First-principles data

| Formula | Symmetry | Case | experiment | Functional | Mean atomic volume [Å3/atom] |
|---|---|---|---|---|---|
| AsP | P-3m1 | - | - | r²SCAN+D3(BJ) | 23.0 |
| VTi3C2Si2 | P3m1, #156 | - | - | PBEsol | 12.2 |
| CsScS2 | P63/mmc | -1.5% uniaxial strain along [1-100] | - | rVV10 | 25.8 |
| SnGe2SeS2 | Cm | - | - | HSE06 | 23.3 |
| InB2N3 | P3m1 | - | - | r²SCAN | 8.8 |
| MgZr3N | Pm-3m | - | - | LDA | 17.6 |
| CuPtW | P4/nmm, #129 | (110)-plane biaxial strain: +1% | - | MACE-MPA-0 (machine-learned potential) | 14.8 |
| Rb2SiGeH6 | Pm, #6 | - | - | PBEsol+D3 | 17.0 |
| PtNb7 | I4/mmm, #139 | - | - | MS1 | 17.3 |
| Zn4CdS4Te | R3m, #160 | - | - | r²SCAN+rVV10 | 22.1 |
| Zn3HgS2Se2 | P3m1, #156 | - | - | PBEsol | 22.2 |
| HP3-silicon disulfide | - | - | volume 21.34 Å³/atom (diffraction) | LDA | 20.8 |
| Al4Fe3MnY2C2 | Fmmm, #69 | - | - | PET-OMat-S (machine-learned potential) | 13.9 |
| Cu7Ga | Fm-3m | - | - | vdW-DF3-opt1 | 11.7 |
| Ga4Al3PAs6 | R3m | +1.5% uniaxial strain along [0001] | - | PBEsol | 22.6 |
| InB3N4 | P-43m, #215 | P = 6 GPa | - | LAK | 8.1 |
| AuNb2Hf | P4/mmm, #123 | - | - | r²SCAN+SOC | 18.7 |
| AuTiZr2 | P4/mmm, #123 | - | - | MS1 | 19.9 |
| Ni2Pd2GeSi | P4mm, #99 | - | - | rev-vdW-DF2 | 13.2 |
| MgPb4S5 | R-3m, #166 | P = 0.5 GPa | - | r²SCAN | 24.6 |
| AlNaTe2 | I4/mcm, #140 | - | - | PET-MAD-S 1.6 (machine-learned potential) | 29.3 |
| Al2Ga2P3Sb | Cmm2, #35 | - | - | LDA | 21.8 |
| Al2PtRu2Ti | Cmmm, #65 | - | - | PET-OMat-S (machine-learned potential) | 14.2 |
| tin sesquioxide | R-3, #148 | (0001)-plane biaxial strain: -1.2% | - | rVV10 | 17.2 |